Computed values

Formula, Symmetry, System, Theory, Result, experiment
BaCaIn2Al2Te8, P422, -1% biaxial strain in the (001) plane, DD-PBE0+SOC, computed minimum direct band gap 1.416 eV, -
Al3Ga2PAs4, Imm2, -, HSE06, computed minimum direct band gap 2.085 eV; harmonic average of the effective mass of holes over crystal directions 0.229 mₑ, -
Rb2NaAgTiSe4, C222, at 8 GPa, r2SCAN50, computed minimum direct band gap 4.401 eV, -
SiP, R3m, +3% uniaxial strain along [1-100], M06-SX, computed minimum direct band gap 2.265 eV, unstrained SiP (Cmc21): band gap 1.71 eV
Sr2Cu2HfSe5, C2/m, -, HSE06, computed minimum direct band gap 1.053 eV, -
PS, C2/c, at a pressure of 1 GPa, LDA, computed minimum direct band gap 1.400 eV, -
Sc2GaN3, I4/mmm, -1% biaxial strain in the (001) plane, HSE06, computed minimum direct band gap 1.556 eV; energy difference ΔE with respect to the unstrained lattice 2.834 meV atom⁻¹; average in-plane stress (σxx + σyy)/2 (tensile > 0) -4.137 GPa, -
Pb2ZnI6, P-31m, with the lattice vectors of Pb2CdI6, DSH, computed minimum direct band gap 3.703 eV, -